Computed values

[rev-vdW-DF2] hawleyite (CdS): formation energy from the elements = -0.69 eV/atom; vs observed: formation enthalpy = -147.6 kJ/mol (powder, 298 K, oxide melt drop solution calorimetry)
[r2SCAN+D3(BJ)] KHI2 [R-3m]: formation energy from the elements = -0.99 eV/atom
[rev-vdW-DF2] Au2SbTe [Amm2] (remark: doubtful: it relaxed to a cell whose proportions differ from the given one's by over 8%): formation energy from the elements = 0.04 eV/atom
[PBEsol] OSe5Zn6 [P31m]: formation energy from the elements = -0.75 eV/atom
[PBEsol] Cu2Sn2YZr [P-6m2]: formation energy from the elements = -0.55 eV/atom
[PBEsol] LaMgNi2Zn2 [P-3m1]: formation energy from the elements = -0.27 eV/atom
[r²SCAN] Ga2Sc2BN5 [Imm2]: formation energy from the elements = -0.89 eV/atom
[PBEsol+D3(BJ)] Ag3Zn2Al [Cmmm] (remark: doubtful: it includes the strain energy of another functional's geometry): formation energy from the elements = -0.07 eV/atom